compound & space group & system & expt. & method & remark & calculated bandgap energy [eV] \\
\hline
NbNaO$_{3}$ (11-20) surface & R3c & 5.5 Å film & bulk NbNaO3 (orthorhombic perovskite, Pbcm): band gap 3.45 eV & BLYP & - & 3.30 \\
ordered Hf$_{0.5}$Zr$_{0.5}$NbO$_{4}$ & I-42m & - & - & DFT-LDA & - & 0.00 \\
Ga$_{6}$IrCo & Pmn2$_{1}$ & - & - & revPBE & - & 0.00 \\
xenotime YPO4 & I41/amd & (110) surface, 7.3 Å film & bulk YPO4 (I41/amd): optical gap 8.55 eV (powder, 7 K, exciton peak in VUV luminescence excitation spectrum) & PBE0 & - & 7.03 \\
YLaO$_{3}$ & P3m1 & - & - & HSE06@PBE & - & 5.93 \\
Zr5GaSn3 & P63/mcm & - & - & GGA-PBEsol & - & 0.00 \\
beta-AuSe & - & - & band gap 0.6 eV (α, bulk) & GGA-PBEsol & - & 0.00 \\
ordered Ge$_{0.5}$Si$_{0.5}$O$_{2}$ (001) surface & P-42$_{1}$m & 16.7 Å film & - & DFT-LDA & - & 0.84 \\
FeSr$_{2}$H$_{6}$ & Fm-3m & - & - & HSE06 hybrid DFT & - & 3.75 \\
orthorhombic ZnSb & Pbca & (010) surface, 11.7 Å film & bulk ZnSb (Pbca): band gap 0.56 eV & HSE06@PBE & doubtful & 0.80 \\
GaLiTe$_{2}$ & R3m & - & GaLiTe2 (chalcopyrite, I-42d): band gap 2.41 eV (single crystal, 298 K) & GGA-PBEsol & - & 0.00 \\
HfSnS4 & Pc & (010) surface, 6.3 Å film & - & PBE0@PBE & - & 2.30 \\